Experimentally, AlBr3 (P21/c) has a formation enthalpy of -527 kJ/mol (298 K). monoclinic aluminium bromide (P21/c) was studied in r2SCAN, where its formation energy equals -1.3 eV per atom.
As measured, OsSi (P213) has a formation enthalpy of -65.2 kJ/mol (298 K). Within PBE0, FeSi-type osmium monosilicide is found to have a formation energy of -0.6 eV per atom.
orthorhombic caesium metavanadate (Pbcm) was studied in MS2, where its formation energy equals -2.4 eV per atom.
Within r2SCAN+D4, cubic GaV4S8 is found to have a formation energy of -1.2 eV per atom.
In experiments on PbWO4 (I41/a), the formation enthalpy is -1121 kJ/mol, or -1.937 eV/atom (298 K, Kubaschewski's thermochemical tables). scheelite-type PbWO4 (I41/a) was studied in r2SCAN, where its formation energy equals -2.1 eV per atom.
orthorhombic Ba2GdInTe5 (Cmc21) was studied in r2SCAN, where its formation energy equals -1.6 eV per atom.
Experimentally, SmRh2 (Fd-3m) has a formation enthalpy of -197 kJ/mol (by direct synthesis calorimetry). Within PBE+D3, cubic SmRh2 (Fd-3m) is found to have a formation energy of -0.7 eV per atom.
tetragonal NaInTe2 (I4/mcm) was studied in PBEsol, where its formation energy equals -0.6 eV per atom.